Calculated properties

Task: estimate the HSE06 hybrid DFT result for Cs2N3I (P4/mbm) (at the lattice parameters of Cs2N3Br).
Answer: me* 0.55 m_e

Task: estimate the PET-MAD-S 1.6 (machine-learned potential) result for BaPd2Sb2 (I4/mmm) (uniaxial strain ∥ [100]: +3.6%, transverse dimensions constant).
Answer: ΔE vs. the undeformed cell 11.27 meV atom⁻¹ and σ (uniaxial, tension positive) 3.947 GPa

Q: What does WC give for a sheet of SnSe (+1.5% biaxial strain in its plane)?
A: The ΔE vs. the undeformed cell is 3.921 meV atom⁻¹ and the average in-plane stress (tensile positive) is 0.902 N/m.

Q: What does SevenNet-l3i5 (machine-learned potential) give for Nb5W4Ta (P4/mmm)?
A: The Voigt–Reuss–Hill shear modulus is 37.59 GPa, the E_VRH is 106.8 GPa, the C11 is 287.8 GPa, the C12 is 197.1 GPa, the C13 is 192.5 GPa and the C33 is 279.8 GPa.

Q: What does r2SCAN meta-GGA give for VNi5As (P4/mmm)?
A: The mass density is 8.293 g/cc, the ⟨dNN⟩ is 2.399 angstrom, the unit-cell parameter a is 3.564 angstrom, the c-axis lattice parameter is 6.608 angstrom and the average distance from the V site to its 12 nearest neighbors is 2.511 angstrom.

Q: What does r2SCAN meta-GGA give for NaBaHgSb (F-43m)?
A: The bulk elastic modulus is 28 GPa.

Task: estimate the PET-OMat-S (machine-learned potential) result for HfTa3Cr4 (P4/mmm).
Answer: Voigt–Reuss–Hill shear modulus 55.62 GPa, E_VRH 151.2 GPa, C11 250.2 GPa, C12 159.6 GPa, C13 129.0 GPa and C33 277.1 GPa

Q: What does DFT-LDA give for WAu4 (R-3m)?
A: The calculated E_gap is 0.00 eV.

Task: estimate the DFT-LDA result for BaTlO3 (Pm-3m).
Answer: bulk elastic modulus 123 GPa

Q: What does HSE06 hybrid DFT give for BaB2HfO6 (R-3)?
A: The average volume per atom is 13.0 Å^3/atom.
As measured, BaB2HfO6 (R3c) has a volume of 13.00 Å³/atom (295 K, diffraction).

Q: What does rev-vdW-DF2 give for YLuCl2Br4 (C2)?
A: The calculated smallest valence-to-conduction band gap at the same k-point is 3.762 eV.

Q: What does HSE06 hybrid DFT give for Tl4IrS4 (C2/m) (remark: doubtful: a missing or small moment may come from starting with too little spin, or none)?
A: The calculated E_gap is 0.00 eV.